DFT results

At the PBEsol level, Ca2AsF (space group Pmmn, #59) shows a conduction-band effective mass of 0.27 m_0.
According to OFR2, Cu3Ni (space group Fm-3m) (on the lattice of Cu3Al) has a magnetic moment of 0.0 μB per atom.
According to PBEsol, CaLaRh2 (space group P4/mmm, #123) has a V/N of 21 Å3/atom.
According to r2SCAN, NaMgZnBO3Br2 (space group R3) has a conduction-band effective mass of 0.43 m_0.
At the PET-MAD-S 1.6 (machine-learned potential) level, AuSn2 (space group C2/m) shows a V/N of 24 Å3/atom. As measured, AuSn2 (Pbca) has a volume of 23.72 Å³/atom (diffraction).
According to r2SCAN, CdHe2SnF6 (space group Fm-3m, #225) (remark: doubtful) has a harmonic mean of the directional hole effective masses of 1.015 m_0.
At the MS1 level, Na4Li2PSb (space group Amm2) shows a conduction-band effective mass of 0.17 m_0.
At the PBEsol level, IrPdIn (space group C2/m, #12) shows an intrinsic resistivity at 300 K of 39 micro-ohm cm.